DFT (r2SCAN) gives tetragonal Zn₂CdF₆ (#136) an electronic permittivity by r2SCAN of 2.43. DFT (r2SCAN) gives the (3 1 1) facet of cubic Pd₆Sr₂Si (#225) a surface energy of 1.27 J/m2. RPBE predicts that orthorhombic RhTiAs (#62) (compare: structure) has a volume in RPBE of 15.50 Å³ per atom and a formation energy in RPBE of -0.829 eV per atom. Experiment gives it a volume of 14.88 Å³/atom (diffraction). DFT (r2SCAN) predicts that the (2 0 1) facet of orthorhombic Hf₃BN (#62) has a surface energy of 2.61 J/m2. hybrid DFT (HSE06) predicts that wurtz-stannite MgCu₂SiS₄ has a calculated least direct gap of 3.06 eV, a density of 3.37 g/cm³ and an energy above competing phases of -26 meV/atom. Experimentally, it has a band gap of 3.2 eV (orthorhombic) and a density of 3.392 g/cm³ (orthorhombic, from X-ray cell). DFT (r2SCAN) gives CdSnSe2 (Cmc21) an electronic permittivity by r2SCAN of 7.63. r2SCAN0 predicts that LiSr15(O2)16 (P1) has a formation energy of -1.97 eV/atom. DFT (r2SCAN) predicts that cubic TiSi₃₁ (#217) has a formation energy of 0.07 eV/atom. r2SCAN+U predicts that the (1 0 0) facet of cubic Ta₂Sn₂Cu₃O₁₂ (#201) (remark: may be polar) has a surface energy of 1.53 J/m2. DFT (r2SCAN) predicts that Hf5O9S (P-1) has a volume of 12.0 Å³/atom. DFT (r2SCAN) gives MnRhTe4 (P21/m) a formation energy of -0.39 eV/atom. DFT (r2SCAN) gives a neutral Zn vacancy in chalcopyrite ZnSnP2 (I-42d) (Zn-rich) a formation energy of 3.29 eV. DFT (r2SCAN) gives a neutral Ge vacancy in ThGeO4 (I41/a) a change of the net moment by a vacancy of 0.00 μB. r2SCAN+U gives tephroite (Mn₂SiO₄) a largest atomic moment of 4.26 μB, a magnetisation of 0.00 T and a lead of parallel spins over the best other order of -23 meV per magnetic atom. When it is measured, the ordered moment is 4.33 μB (tephroite, single crystal, for Mn, 20 K, M2 site, antiferromagnetic component, in applied magnetic field, polarized neutron diffraction). DFT (r2SCAN) gives trigonal B₆AsN₄ (#143) a formation energy of -0.95 eV/atom. DFT (r2SCAN) predicts that trigonal Nb₂MgO₆ (#147) has a density of 4.85 g/cm³, an energy above competing phases of 90 meV/atom and a cohesive energy of 6.42 eV/atom. Experiment gives Nb2MgO6 (columbite, Pbcn) a density of 5.04 g/cm³.